DFT results

mBJ gives C2F6Hg2O6S2 (P-1) (under 1.5 GPa pressure) (remark: doubtful) a harmonic average of the effective mass of holes over crystal directions of 6.121 m₀.
r²SCAN+rVV10 gives Pb3O4 (Pbam) (-0.5% biaxial strain in the (001) plane) a harmonic average of the effective mass of holes over crystal directions of 0.432 m₀, a strain energy of 0.276 meV per atom and an avg. in-plane stress (+ = tension) of -0.551 GPa.
MS2 gives NaCaP (F-43m) (remark: doubtful) a harmonic average of the effective mass of holes over crystal directions of 3.234 m₀.
r2SCAN predicts that YAuSnS3 (Cmcm) (+1.5% (001) biaxial strain, out-of-plane dimension fixed) has a harmonic average of the effective mass of holes over crystal directions of 0.379 m₀, a strain energy of 3.021 meV per atom and an avg. in-plane stress (+ = tension) of 1.351 GPa.
rVV10 predicts that C5H5BrClN (Pca21) (remark: doubtful) has a harmonic average of the effective mass of holes over crystal directions of 4.278 m₀.
HLE16 gives Ca3PClBr2 (P4/mmm) a harmonic average of the effective mass of holes over crystal directions of 0.620 m₀.
TASK predicts that LaSH (P-6m2) (under 12 GPa pressure) has a harmonic average of the effective mass of holes over crystal directions of 0.423 m₀.
r2SCAN gives CaIn2Te4 (I422) a harmonic average of the effective mass of holes over crystal directions of 0.498 m₀.
LDA gives Pb4GeSe3Te2 (R-3m) (on the lattice of Pb4SnSe3Te2) (remark: doubtful) a harmonic average of the effective mass of holes over crystal directions of 0.107 m₀.
PBEsol gives Ba3Sc2Cu2O5S2 (I4/mmm) (+1% (110) biaxial strain, out-of-plane dimension fixed) a harmonic average of the effective mass of holes over crystal directions of 1.173 m₀, a strain energy of 1.863 meV per atom and an avg. in-plane stress (+ = tension) of 2.084 GPa.
PBEsol predicts that HgIn4P4Se (R3m) (at the lattice parameters of HgIn4P4S) has a harmonic average of the effective mass of holes over crystal directions of 0.119 m₀.
HSE06+D3(BJ) predicts that C2N2O6S2 (C2/c) (under 6 GPa pressure) (remark: doubtful) has a harmonic average of the effective mass of holes over crystal directions of 4.933 m₀.
r²SCAN-L gives AsAl4B3N8 (P3m1) a harmonic average of the effective mass of holes over crystal directions of 3.031 m₀.
Experiment gives unstrained InSe (gamma-rhombohedral, R3m) a hole mass of 0.17 m_e (along c, quoted measured value from earlier work). rVV10 predicts that InSe (C2/m) (-1.5% biaxial strain in the (100) plane, other dimensions held) (remark: doubtful: it relaxed to a cell whose proportions differ from the given one's by over 8%) has a harmonic average of the effective mass of holes over crystal directions of 0.240 m₀, a strain energy of 2.971 meV per atom and an avg. in-plane stress (+ = tension) of -1.179 GPa.
AK13 gives Hf2FePtSb2 (I-42d) (-2.4% biaxial strain in the (001) plane) a harmonic average of the effective mass of holes over crystal directions of 1.461 m₀.
GFN1-xTB (tight binding) gives WSSe (P3m1) ((0001) in-plane biaxial strain of -0.75%) (remark: doubtful: it relaxed to a cell whose proportions differ from the given one's by over 8%) a harmonic average of the effective mass of holes over crystal directions of 1.279 m₀, a strain energy of 1.385 meV per atom and an avg. in-plane stress (+ = tension) of -1.702 GPa.
vdW-DF-C09 predicts that Sc2Al2B3N7 (Imm2) (at the lattice parameters of Ga2Al2B3N7) (remark: doubtful) has a harmonic average of the effective mass of holes over crystal directions of 1.812 m₀.
AM05 predicts that CsCdCoH6 (P312) (under 12 GPa pressure) (remark: doubtful) has a harmonic average of the effective mass of holes over crystal directions of 7.348 m₀.
LDA predicts that C2H4N2Se2 (P21/c) (remark: doubtful) has a harmonic average of the effective mass of holes over crystal directions of 1.780 m₀.
vdW-DF2 predicts that PbTiAs2O8 (C2/m) (remark: doubtful) has a harmonic average of the effective mass of holes over crystal directions of 2.411 m₀.
r2SCAN gives CClN (Pmmn) (under 4.5 GPa pressure) (remark: doubtful) a harmonic average of the effective mass of holes over crystal directions of 2.105 m₀.
PBEsol predicts that AgBGeSe4 (I-4) has a harmonic average of the effective mass of holes over crystal directions of 1.018 m₀ and a median photon energy of the optical transitions of 3.927 eV.
BEEF-vdW predicts that CuAg3Hg2Si2S8 (P1) (at 0.5 GPa) has a harmonic average of the effective mass of holes over crystal directions of 0.726 m₀.
LDA gives La2YCu3O6 (C2/m) ((001) in-plane biaxial strain of +1.5%) a harmonic average of the effective mass of holes over crystal directions of 1.655 m₀.